Computed values

| compound | symmetry | case | method | mean atomic volume [Å³/atom] | expt. |
|---|---|---|---|---|---|
| GeAs2Te4 | R-3m | -2% uniaxial strain along [11-20] | r2SCAN+rVV10 | 27.6 | - |
| Sc4ZnMnSe8 | No. 216 | - | PBEsol | 23.3 | - |
| Al5WCo4 | P4/mmm | - | vdW-DF3-opt1 | 12.0 | - |
| MgSr2Te3 | No. 164 | ordered, space group P-3m1, 33% unlike pairs | r2SCAN | 33.7 | - |
| BeCd7S6Se2 | No. 156 | - | HSE06 | 24.9 | - |
| Bi3Se4 | No. 166 | at p = 1.5 GPa | r2SCAN+D3(BJ) | 27.9 | Bi3Se4 (R-3m) at ambient pressure: volume = 29.67 Å³/atom (diffraction) |
| BiLuMg2O6 | No. 146 | - | MS0 | 12.0 | - |
| InAl3NSb3 | Pmm2 | - | r2SCAN | 24.1 | - |
| SnCuSb2 | No. 122 | at p = 1.5 GPa | WC | 28.9 | - |
| BiCa2SbO6 | No. 148 | - | MACE-MPA-0 (machine-learned potential) | 14.5 | - |
| ZrCaLi2As4 | No. 99 | - | optB88-vdW | 19.5 | - |
| Ni3Ir5 | No. 119 | - | HSE06 | 12.8 | - |
| CuNiCoTi | No. 47 | - | r2SCAN | 11.6 | - |
| Al5Pt4Ir | No. 123 | - | HSE06 | 14.2 | - |
| Cd2SSe | No. 166 | - | PBEsol | 21.0 | - |
| NbMg2N3 | No. 15 | - | PET-OMat-S (machine-learned potential) | 12.6 | - |